DFT results

r2SCAN gives a slab model of the (0001) surface of Ru (about 9 Å thick, with Pd for the outermost Ru) a density of states within about 0.2 eV of the Fermi energy of 1.049 states/eV per atom. PBE+D3 predicts that a sheet of 2H-SnS2 in P-3m1 (3 layers) has an electron affinity χ of 5.20 eV. Measurements on SnS2 (P-3m1) find an electron affinity of 4.2 eV. PBEsol+D3(BJ) predicts that a sheet of BiSbTe3 in R3m (3 layers) (remark: doubtful: it includes the strain energy of another functional's geometry) has a cleavage energy of 0.73 J/m². vdW-DF2 gives the (100) facet of cuprostibite (Cu$_2$Sb) (7.9 Å film) (remark: doubtful: it includes the strain energy of another functional's geometry) a surface formation energy of 0.59 J/m². PBE predicts that a substitutional Si impurity at the P site (Si$_{\mathrm{P}}$) in In$_4$As$_3$P in P-43m (1 in 4) (remark: doubtful) has a substitution energy E$_{sub}$ of 1.39 eV. PBE gives a (11-20)-oriented In$_5$P$_3$AsSb surface in R3m (6.5 Å film) a nearest-neighbor distance averaged over all atoms of 2.616 Å, a film thickness (nucleus to nucleus) of 5.361 Å and a shortest interatomic distance of 2.542 Å. HSE06@PBE predicts that the (11-20) surface of InGaP2 in P3m1 (8.1 Å film) has an ionization energy of 5.83 eV. r2SCAN gives a substitutional Zn impurity at the Ga site (Zn$_{\mathrm{Ga}}$) (6-fold site) in GaAlO$_3$ (gallium aluminum oxide) in Cm (1 in 6) a calculated maximum gap around the Fermi energy of 3.815 eV and a calculated E$_{gap}$ (HOMO-LUMO) of 0.000 eV. Experimentally, GaAlO3 (alloy, R-3c) has a band gap of 6.45 eV (film, XPS energy-loss onset). LDA gives a (110)-oriented Zr$_2$CN surface in P4/mmm (6.9 Å film) (remark: doubtful) a density of states within about 0.2 eV of the Fermi energy of 0.287 states/eV per atom. PBEsol gives intermetallic Ag$_2$CuSn in P2$_1$/m a density of states within about 0.2 eV of the Fermi energy of 0.249 states/eV per atom. PBEsol predicts that the (100) facet of TiVO$_4$ (titanium vanadium oxide) in I-4m2 (3.8 Å film) (remark: doubtful: it includes the strain energy of another functional's geometry) has a surface formation energy of 0.60 J/m². WC gives intermetallic Fe$_{14}$CoPd in Pm-3m (remark: doubtful: it includes the strain energy of another functional's geometry) a mixing enthalpy with respect to Im-3m Fe$_7$Co and Im-3m Fe$_7$Pd of -11.06 meV/atom. GFN1-xTB (tight binding) predicts that SiSn in Pm has a V/N of 26.0 Å^3/atom. r²SCAN+D3(BJ) gives the neutral Bi self-interstitial (Bi$_{\mathrm{i}}$) in CuAu-type NaBi (32-atom cell) a density of states within about 0.4 eV of the Fermi energy of 0.350 states/eV per atom. PBE+D3(BJ) gives the (110) surface of In2Si2O7 in C2/m (10.3 Å film) an electron affinity χ of 5.32 eV. LDA gives the (010) surface of AlGa3As4 in Cm (6.0 Å film) an electron affinity χ of 4.75 eV.